DFT results

[PBEsol] tetragonal HgZnPb₂As₄ in I4̄: DOS within ~0.2 eV of EF = 0.117 states/eV per atom
[OFR2] monoclinic Al₃InP₂Sb₂ in Cm: formation energy per atom = -0.33 eV/atom
[PBEsol] Cd2Mg3ZnS2Se4 in P1: formation energy per atom = -0.95 eV/atom
[PET-OMAD-S (machine-learned potential)] L12 SnPt₃ in Pm3̄m: atomic volume = 16.0 Å3/atom [measured: volume 16.00 Å³/atom (diffraction)]